Computed values

When ZrSc₅VTe₂ (Amm2) is calculated with LDA, the density of states within about 0.4 eV of the Fermi energy is 0.798 states/eV per atom and the excess enthalpy over a mechanical mixture of P6̄2m Zr₆VTe₂ and P6̄2m Sc₆VTe₂ is -19.46 meV atom⁻¹.
When the (112̄0) surface of IGZO (R3m) (8.3 Å film) is calculated with PBEsol, the IP is 6.11 eV.
We ran PET-OMat-S+D3(BJ) (machine-learned potential) on CuZn₂ScS₄ (I4̄2m) and found that its E_form is -1.02 eV per atom.
We ran PBE on Nb-site Ti (site 4 of 4) in Nb₆AsP₅ (C2) (1 in 30) and found that its energy of substitution is -0.19 eV.
We ran PBEsol on the (112̄0) surface of ZnSnAsSb (R3m) (4.3 Å film) and found that its EA is 4.27 eV.
We ran PBEsol on Zn-site Ga (site 2 of 2) in MgCdZn₄O₆ (Pmm2) (1 in 8) and found that its unit-cell edge length a is 3.270 Å, its b lattice parameter is 9.914 Å, its cell parameter along the c axis is 4.647 Å, its mean distance between the dopant and its 4 nearest neighbours is 1.886 Å and its ΔV/V (per-atom volumes) is 0.591 %.
As measured, Al2O3 (R-3c) has a volume of 8.47 Å³/atom (diffraction). We ran rigid-ion Morse (force field) on alumina (P3₁21) and found that its average volume per atom is 9.5 Å3/atom.
We ran PBEsol on the (010) surface of Sn₃Ge₃SeS₂Te₃ (Cm) (18.6 Å film) and found that its EA is 4.10 eV.
We ran r2SCAN on NaLiNb₂O₆ (R3) and found that its total (electronic + ionic) dielectric constant is 33.8.
We ran rev-vdW-DF2 on a neutral Ge vacancy in GeSb₂S₄ (R3m) (28-atom cell) and found that its mean outward NN displacement Δr around the defect is -0.102 Å and its largest displacement of a host atom is 0.912 Å.
When an isolated sheet of Al₄Te₂SeS is calculated with PBE, the EA is 4.03 eV.
When the (112̄0) surface of Al₂CS (P3m1) (6.9 Å film) is calculated with PBE, the EA is 3.38 eV.
We ran PBEsol on silicon-I and found that its largest normal-mode wavenumber at the simulation cell's Brillouin-zone center is 509.0 cm-1.
When Te-site Bi in Sb₂Se₂Te (R3m) (1 in 7) is calculated with PBE+D3(BJ), the energy of substitution is 0.61 eV.
When the (100) surface of PtAl2 (I4/mcm) (6.1 Å film) is calculated with r2SCAN, the surface energy σ is 1.55 J/m2.
We ran PBE on Mg4ZnS3Se2 (Cm) and found that its average electron effective mass is 0.21 mₑ.
We ran PBE on In₄AsN₂Sb (Pmm2) and found that its average volume per atom is 23.2 Å3/atom.
We ran PBE on MgZnSe2 (P-4m2) and found that its density is 4.073 g/cc, its nearest-neighbor distance averaged over all atoms is 2.521 Å, its average distance d_avg from Zn to the 4 nearest atoms is 2.502 Å and its average distance d_avg from Mg to the 4 nearest atoms is 2.580 Å.
We ran r2SCAN on a neutral Te vacancy (site 3 of 4) in Cd₅SeTe₄ (Cm) (30-atom cell) and found that its mean outward NN displacement Δr around the defect is -0.419 Å and its largest displacement of a host atom is 0.865 Å.
We ran PBEsol on the (101̄0) surface of Cs₅RbCl₆ (P3̄m1) (8.4 Å film) and found that its surface energy σ is 0.26 J/m2.
When ZrNi (Cmcm) is measured, the formation enthalpy is -101 kJ/mol (298 K, direct synthesis calorimetry). When B33 ZrNi (Cmcm) is calculated with PBE, the E_form is -0.47 eV per atom.
When TaNb₃N₄ (C2) is calculated with PBEsol, the average volume per atom is 10.7 Å3/atom.
We ran PBE on B2 MgAu (Pm-3m) and found that its density of states within about 0.2 eV of the Fermi energy is 0.282 states/eV per atom and its mean Fermi speed is 13.44 10⁵ m/s.
When a neutral Si vacancy (next to 4 Ge) in Si₄Ge₃Sn (P3m1) (32-atom cell) is calculated with PBE, the density of states within about 0.4 eV of the Fermi energy is 0.172 states/eV per atom.
When Sc₂AlIn₃N₆ (P1) is calculated with MACE-MPA-0 (machine-learned potential), the average volume per atom is 14.6 Å3/atom.
We ran PBE on a neutral Cd vacancy in fluorite cadmium fluoride (Fm3̄m) (24-atom cell, Cd-rich) and found that its E_form is 7.97 eV.
When the (101̄0) surface of CV₂ (P3̄m1) (12.4 Å film) is calculated with PBEsol, the WF is 3.29 eV.
When ZrHfC₂ (R3̄m) is calculated with r2SCAN, the computed bandgap is 0.00 eV.
When TiMg (Pm3̄m) is calculated with PBE, the density of states within about 0.2 eV of the Fermi energy is 0.821 states/eV per atom and the mean Fermi speed is 2.072 10⁵ m/s.
We ran r2SCAN on the (001) surface of zinc metastannate (C2/m) (5.9 Å film) and found that its EA is 5.36 eV.
We ran PBEsol on Sc-site Ge in GaScAl₂O₆ (R3) (1 in 4) and found that its unit-cell edge length a is 4.978 Å, its cell parameter along the c axis is 13.25 Å, its mean distance between the dopant and its 6 nearest neighbours is 2.109 Å and its ΔV/V (per-atom volumes) is 0.006 %.
When the (110) surface of Pb₂TeSe (Pmc2₁) (6.4 Å film) is calculated with PBEsol, the IP is 4.44 eV.